Calculated properties

[rev-vdW-DF2] ordered W0.5Mo0.5O3 (Pm, #6), two-dimensional structure, 1 layer: E_f = -2.12 eV atom⁻¹
[r²SCAN] ordered Hf0.875Ti0.125C (P4/mmm, #123), neutral O at an interstitial site, 32-atom cell (remark: doubtful: the average over energy may be far from the value at the Fermi level itself, and can even change the other way): density of electronic states g(E) within roughly 0.4 eV on either side of the Fermi level = 0.115 states/eV per atom
[DD-RSH-CAM] Mg2Zn3SSe4 (Imm2, #44): calculated largest eigenvalue gap in the neighborhood of the Fermi level = 3.448 eV, calculated E_LUMO − E_HOMO = 3.448 eV
[r2SCAN+D3(BJ)] InGaSeTe (P3m1): hole effective mass m_h* harmonically averaged over directions = 0.262 mₑ
[r²SCAN] LuScAg4O8 (I-4, #82): ρ = 7.774 g/cm^3, average nearest-neighbor distance ⟨d_NN⟩ = 2.093 angstrom, lattice parameter a = 5.802 angstrom, lattice constant c = 9.892 angstrom, average distance between Sc and its 8 nearest neighbours = 2.280 angstrom, average distance between Lu and its 8 nearest neighbours = 2.349 angstrom
[LDA] NiCu3 (P-6m2, #187), (11-20) surface, 7.5 Å film: workfunction = 4.43 eV
[PBEsol+SOC] Np2Pd2In (P4/mbm, #127), (100) surface, 7.5 Å film (remark: not the ground state): workfunction = 3.25 eV
[HSE06+D3] GaAlSeS (P-3m1, #164), two-dimensional structure, 2 layers: calculated direct gap E_g,dir = 3.349 eV
[HSE06] ZrCuAl2 (P4/mmm, #123): density of electronic states g(E) within roughly 0.4 eV on either side of the Fermi level = 0.302 states/eV per atom
[PBEsol+D3] purple plague (AuAl2) (Fm-3m, #225): density of electronic states g(E) within roughly 0.4 eV on either side of the Fermi level = 0.293 states/eV per atom
[HSE06] V2CdCl6 (C2/m), Cr substituting for V, 1 in 6 (remark: not the ground state; doubtful): calculated largest eigenvalue gap in the neighborhood of the Fermi level = 2.732 eV
[r²SCAN] Mg2Cd4ZnSe7 (R3m, #160), neutral Cd vacancy (site 3 of 4), 42-atom cell: average outward movement of the atoms coordinating the defect site = -0.173 angstrom, maximum host-atom displacement Δr_max = 0.234 angstrom
[PBEsol] YbCo2 (Fd-3m, #227): lattice parameter a = 7.004 angstrom; vs measured: a = 7.115 Å (powder X-ray diffraction)
[r²SCAN] TlPb5Sn2S4Se4 (P1), middle pair: pair association energy (negative favors association) = -0.167 eV
[HSEsol] CaHg2 (P6/mmm, #191), (11-20) surface, 12.2 Å film (remark: doubtful): density of electronic states g(E) within roughly 0.2 eV on either side of the Fermi level = 0.507 states/eV per atom
[HSE03] BaNiRuGe2 (I-4m2, #119): density of electronic states g(E) within roughly 0.2 eV on either side of the Fermi level = 0.255 states/eV per atom